Simulation summary

rhombohedral tungsten disulfide, 2D form, 1 layer / HSE06+D3(BJ) / calculated band gap: 2.33 eV; vs experiment: WS2 (R3m): optical gap 1.95 eV (film, 1 layer, 295 K, micro-photoluminescence peak)
MgCu2SiS2Se2 (Fmm2), (110) surface, 5.5 Å film / r2SCAN meta-GGA / mean distance to the nearest neighbour: 2.225 Å / distance between the film's outermost nuclei: 6.817 Å / shortest distance between two atoms: 2.066 Å
La₂AgAl₇ (P4mm), neutral point defect V_La (next to 16 Al), 40-atom cell, from the pure elements / SCAN+rVV10 (remark: doubtful: it includes the strain energy of another functional's geometry) / formation energy: 3.89 eV
Pd₁₃Si₂(010) (P1̄), 12.0 Å film / r²SCAN+SOC / density of states within about 0.2 eV of the Fermi level: 0.673 states/eV per atom
V2MnBr6 (C2/m), neutral Br vacancy (next to 1 Mn and 2 V), 27-atom cell / r²SCAN+rVV10 (remark: not the ground state) / mean outward shift of the defect site's first shell of neighbours: -0.015 Å / largest shift of a host atom: 0.110 Å
Sc3AsSe (P21/m) / SG4 / density of states within about 0.4 eV of the Fermi level: 0.750 states/eV per atom
Nb4B2SnGe (P-6m2), (11-20) surface, 8.2 Å film / HISS / density of states within about 0.2 eV of the Fermi level: 0.310 states/eV per atom
Ca₂La₂Ru (P4/mmm), neutral point defect V_Ca (12-fold site), 30-atom cell, from the pure elements / PET-MAD-S 1.6 (machine-learned potential) / formation energy: 0.91 eV